Simulation summary

* HfTi₂N₃ (space group P-3m1, trigonal), neutral Hf vacancy, 24 atoms/cell: RPBE D(E) averaged from about 0.4 eV below to about 0.4 eV above EF 0.355 states/eV per atom
* alpha-Hg₂MoO₄ (space group C2/c, monoclinic), freestanding sheet, 1 ML: r2SCAN meta-GGA computed Eg 2.71 eV
* Mg₃Zn₅O₈ (space group Imm2, orthorhombic), substitutional Bi on the Mg site (site 2 of 3), 1-in-6 replacement: DFT (PBE) lattice parameter a 6.672 Å, b-axis length 7.945 Å, unit-cell edge length c 8.079 Å, mean dopant-site bond length (CN = 4) 2.264 Å, ΔV_atom/V_atom 4.019 %
* ZrO₂ (space group Pca2₁, orthorhombic), (100) surface, 5.3 Å thick film: DFT (PBE) (remark: doubtful: the cells may differ in a second way, such as a distortion that only some of them made, so their differences needn't come from the stated change) computed Eg 3.79 eV; vs experiment: bulk ZrO2 (P21/c): band gap = 5.5 eV
* K₂Se (space group I4/mmm, tetragonal), substitutional Bi on the Se site, +1.5% biaxial strain in the (001) plane, 1/8 doping: DFT (PBEsol) lattice parameter a 5.468 Å, unit-cell edge length c 7.702 Å, mean dopant-site bond length (CN = 8) 3.503 Å, ΔV_atom/V_atom 2.140 %
* MgZnSe₂ (space group P6₃mc, hexagonal), (10-10) surface, 3.6 Å thick film: DFT (PBE) computed lowest direct bandgap 2.444 eV
* Mg₈SiGe₃ (space group Pm-3m, cubic): HSE06 hybrid DFT computed widest gap in the density of states around EF 0.486 eV, computed gap between the highest occupied and lowest unoccupied levels 0.486 eV
* Cd₅HgS₆ (space group Cm, monoclinic), (010) surface, 18.9 Å thick film: DFT (PBE) CBM depth below vacuum 4.79 eV